Calculated properties

* tetragonal Ba2Cu2CoO2Se2 (I4/mmm, No. 139): DFT-PBEsol average volume per atom 17.5 Å³ per atom
* rhombohedral InAlN2 (R3m, No. 160), -0.8% biaxial strain in the (10-10) plane: DFT-PBEsol average volume per atom 12.8 Å³ per atom
* Rb2LiMoF6 (Fm-3m): DFT-r2SCAN average volume per atom 14.4 Å³ per atom
* NaIn2SbTe2 (I-4m2): PET-OMAD-S (machine-learned potential) average volume per atom 36.9 Å³ per atom
* rhombohedral KCoTe2 (R3m, No. 160): DFT-r2SCAN average volume per atom 26.5 Å³ per atom
* rhombohedral Rb2ZrCl6 (R-3, No. 148): PET-MAD-S 1.6+D3(BJ) (machine-learned potential) average volume per atom 28.6 Å³ per atom; vs lab value: Rb2ZrCl6 (Fm-3m): volume = 29.29 Å³/atom (diffraction)
* monoclinic MgCdTe2 (Cm, No. 8): DFT-r2SCAN average volume per atom 34.5 Å³ per atom
* TaW2MoAs4 (Pmm2): DFT-PBEsol average volume per atom 16.1 Å³ per atom
* LiTaSe2 (P-6m2): PET-OMat-S+D3(BJ) (machine-learned potential) average volume per atom 17.9 Å³ per atom
* trigonal Na2LiRhH6 (P-3m1, No. 164): optB88-vdW average volume per atom 11.7 Å³ per atom
* KCN (Pmmn): DFT-HSE06 average volume per atom 23.1 Å³ per atom
* Ta2Mn2IrRh3 (Fmmm): DFT-HSE06 (remark: doubtful: it relaxed to a cell whose proportions differ from the given one's by over 8%) average volume per atom 14.9 Å³ per atom
* rhombohedral CaPdH6 (R-3m, No. 166): PET-MAD-S 1.6 (machine-learned potential) average volume per atom 9.3 Å³ per atom
* monoclinic Zn4SSe2Te (C2/m, No. 12): PET-OMAD-S (machine-learned potential) average volume per atom 19.0 Å³ per atom
* tetragonal TaMo2 (P4/mmm, No. 123): DFT-HSE06 average volume per atom 16.1 Å³ per atom
* orthorhombic VZn3 (Cmcm, No. 63): SevenNet-0 (machine-learned potential) average volume per atom 14.5 Å³ per atom; vs lab value: VZn3 (Pm-3m): volume = 14.24 Å³/atom (diffraction)
* orthorhombic B3NP2 (Imm2, No. 44), +2.4% uniaxial strain along [001]: PET-OMAD-S (machine-learned potential) average volume per atom 9.6 Å³ per atom
* trigonal Cs3F2I (P-3m1, No. 164): r²SCAN+SOC average volume per atom 35.1 Å³ per atom
* orthorhombic SiTe2 (Ibam, No. 72): r²SCAN+D3(BJ) average volume per atom 34.7 Å³ per atom
* AgFe2IO6 (R3): DFT-HSE06 average volume per atom 12.5 Å³ per atom
* monoclinic ZnPbBr4 (P2/m, No. 10): SevenNet-l3i5+D3(BJ) (machine-learned potential) average volume per atom 29.9 Å³ per atom
* orthorhombic GeS2 (Fdd2, No. 43), +0.8% uniaxial strain along [010]: DFT-PBEsol average volume per atom 27.7 Å³ per atom; vs lab value: unstrained GeS2 (Fdd2): volume = 24.82 Å³/atom (diffraction)
* HfCu2 (P6/mmm), +2.25% biaxial strain in the (0001) plane: DFT (LDA) average volume per atom 14.3 Å³ per atom
* cubic Sr2NF (Fd-3m, No. 227): DFT-r2SCAN average volume per atom 18.8 Å³ per atom